Calculated properties

r2SCAN+U run on Ni₃(PO₄)(P₂O₇) (space group P2₁/c, No. 14) finished: net spin moment = 0.00 μB per atom
DFT-r2SCAN run on CaMg₂F₆ (space group P4₂/mnm, No. 136) finished: net spin moment = 0.00 μB per atom
r2SCAN+rVV10 run on cubic Ti₂C finished: net spin moment = 0.00 μB per atom
r2SCAN+U run on Rb2CrO3 (space group C2/c) (remark: the magnetic order is undecided) finished: net spin moment = 0.33 μB per atom
r2SCAN+rVV10 run on ordered InAs₀.₂₅P₀.₇₅ (space group P4̄3m, No. 215) finished: net spin moment = 0.00 μB per atom
DFT-r2SCAN run on Hf₄CuN₂ (space group Cmcm, No. 63) finished: net spin moment = 0.00 μB per atom
r2SCAN+rVV10 run on monoclinic SiP2O7 (space group P21/c) finished: net spin moment = 0.00 μB per atom
r2SCAN+U run on Mo4O11 (space group Pc) finished: net spin moment = 0.03 μB per atom
DFT-HSE06 run on Ba₂GaGeP (space group P2₁/m, No. 11) finished: net spin moment = 0.00 μB per atom
DFT-HSE06 run on DyO(NO₃) (space group Aem2, No. 39) (remark: 4f moments left out) finished: net spin moment = 0.00 μB per atom
HSE06+D3 run on K₃P (space group P6₃/mmc, No. 194) finished: net spin moment = 0.00 μB per atom
DFT-r2SCAN run on SrPbGeO₅ (space group P1̄, No. 2) finished: net spin moment = 0.00 μB per atom
r2SCAN+U+rVV10 run on CaCo₂O₄ (space group I4₁/a, No. 88) finished: net spin moment = 0.00 μB per atom
r2SCAN+rVV10 run on melilite-type Nd₂Be₂SiO₇ (remark: 4f moments left out) finished: net spin moment = 0.00 μB per atom; vs measured: saturation moment per atom = 0.2033 μB (2 K, field-saturated magnetisation at 12 T)
r2SCAN+rVV10 run on BaAs (space group P6̄2m, No. 189) finished: net spin moment = 0.00 μB per atom
DFT-r2SCAN run on YAgAl₂ (space group R3̄m, No. 166) finished: net spin moment = 0.00 μB per atom